Calculated properties

## trigonal Pt-Cu compound PtCu8 (P-3m1)
DFT (r2SCAN) results
ρ_calc: 10.85 g/cm3
decomposition energy (negative if stable): 1 meV/atom
cohesive energy of the solid: 4.17 eV per atom
density of states at the Fermi level: 0.26 per eV per atom

## LiSrCaMg2AlN4 (P2/m)
DFT (r2SCAN) results
volume per atom: 12.9 Å³/atom

## triclinic N4H16KMgZn6In2F21 (P1)
DFT (r2SCAN) results
ρ_calc: 4.02 g/cm3
decomposition energy (negative if stable): 15 meV/atom
cohesive energy of the solid: 3.62 eV per atom

## tetragonal Ti-Co-Ga compound TiCoGa5 (P4/mmm), pH: 7
a Pourbaix diagram (r2SCAN, with tabulated energies of ions and oxides) results
energy above the Pourbaix hull at pH = 7 and E = 0 V: 1.37 eV per atom
fraction of non-O, non-H atoms dissolved or released as gas at pH 7 and 0 V: 7 %
Pilling–Bedworth ratio for the O-containing solids formed at pH 7 and 0 V: 1.7

## monoclinic Re2Ag6O8TeSe (P21)
DFT (r2SCAN) results
net magnetic moment μ: 0.00 μB/atom

## hexagonal zinc scandium gallium oxide (Zn2ScGaO5) (P63/mmc), (10-12) slab
DFT (r2SCAN) results
E_surf: 1.39 J/m^2

## orthorhombic Be3SiPS2Br3 (I212121)
hybrid DFT (HSE06) results
calculated energy gap: 3.93 eV

## hexagonal radium technetium oxide (RaTcO3) (P63/mmc)
DFT (r2SCAN) results
E_form: -2.34 eV per atom

## monoclinic monocalcium aluminate (P21/m)
hybrid DFT (HSE06) results
calculated minimum direct energy gap: 6.45 eV
ρ_calc: 3.49 g/cm3
experiment: CaAl2O4 (orthorhombic): density = 2.98 g/cm³ (single crystal)

## tetragonal zirconium titanium nitride (ZrTi4N5) (I4/m)
DFT (r2SCAN) results
calculated energy gap: 0.00 eV

## alpha′-hafnium molybdate
hybrid DFT (HSE06) results
calculated minimum direct energy gap: 4.97 eV
calculated band gap with SOC: 4.82 eV
ρ_calc: 4.27 g/cm3
decomposition energy (negative if stable): -50 meV/atom

## orthorhombic sodium palladium germanide (NaPd3Ge2) (Imma), (010) slab
DFT (r2SCAN) results
E_surf: 1.04 J/m^2

## rhombohedral vanadium nitride (V9N4) (R-3m), (10-12) slab
DFT (r2SCAN) results
E_surf: 2.84 J/m^2

## cubic lithium copper telluride (Li9Cu7Te8) (F-43m)
DD-r2SCANH with spin-orbit coupling results
calculated energy gap: 1.97 eV

## trigonal Tl3Ga3TeO14As2 (P321)
hybrid DFT (HSE06) results
calculated energy gap: 3.58 eV

## monoclinic Si2O7B2 (Cm), (010) slab
r2SCAN+rVV10 results
E_surf: 0.73 J/m^2

## monoclinic copper vanadium iodide (Cu2VI5) (Cm)
revTPSS results
E_form: -0.23 eV per atom

## hexagonal La-Fe-Pt compound LaFe3Pt2 (P6/mmm), (21-31) slab
DFT (r2SCAN) results
E_surf: 1.52 J/m^2

## rhombohedral Mn3Si2O25P6 (R-3), (0001) slab, on: anion
r2SCAN+U results
ΔE_H* (anion site): -3.34 eV

## PbCl2-type calcium fluoride
DFT (r2SCAN) results
incompressibility: 85 GPa
experiment: bulk modulus = 74 GPa (powder, diamond-anvil X-ray diffraction)

## calcite lutetium borate, (10-17) slab
DFT (r2SCAN) results
E_surf: 1.20 J/m^2

## spurrite Ca5Si2O11C, native O interstitial
DFT (r2SCAN) results
interstitial oxygen binding energy: -1.22 eV
relaxation volume of one O interstitial: 10.0 Å³
Δμ_tot of the cell upon incorporation of a single O atom: 0.00 Bohr magnetons

## tetragonal potassium platinum silicide (KPt4Si4) (I422), (310) slab
DFT (r2SCAN) results
E_surf: 0.68 J/m^2

## rhombohedral barium lanthanum copper silicide (Ba2LaCu2Si2) (R-3m)
r2SCAN+rVV10 results
net magnetic moment μ: 0.00 μB/atom

## rhombohedral cesium vanadium tin antimonide (Cs2V3Sn2Sb3) (R-3m)
r2SCAN+rVV10 results
maximum local moment m_max: 1.11 Bohr magnetons
Js: 0.01 T
absolute value of the spin polarization at EF: 20 %
E(lowest non-FM order) − E(FM): -25 meV per magnetic atom

## monoclinic Y-Hf-Au compound YHfAu6 (P21/m)
DFT (r2SCAN) results
volume per atom: 18.9 Å³/atom

## orthorhombic barium calcium chromium oxide (Ba2CaCrO6) (Cmc21)
r2SCAN+U results
volume per atom: 19.5 Å³/atom

## rhombohedral KTiO4H3 (R-3)
hybrid DFT (HSE06) results
calculated minimum direct energy gap: 6.93 eV
ρ_calc: 2.07 g/cm3
decomposition energy (negative if stable): 37 meV/atom

## monoclinic UO2Cl2·H2O (P21/m)
hybrid DFT (HSE06) results
calculated energy gap: 4.23 eV

## TlNb3O6 (R-3)
r2SCAN+rVV10 results
volume per atom: 15.8 Å³/atom

## hexagonal W4Nb5CsSi18N36 (P-6)
DFT (PBEsol) results
volume per atom: 13.5 Å³/atom

## monoclinic magnesium iron molybdenum nitride (Mg2FeMoN4) (Pc)
DFT (r2SCAN) results
maximum local moment m_max: 3.10 Bohr magnetons
Js: 0.00 T
E(lowest non-FM order) − E(FM): -24 meV per magnetic atom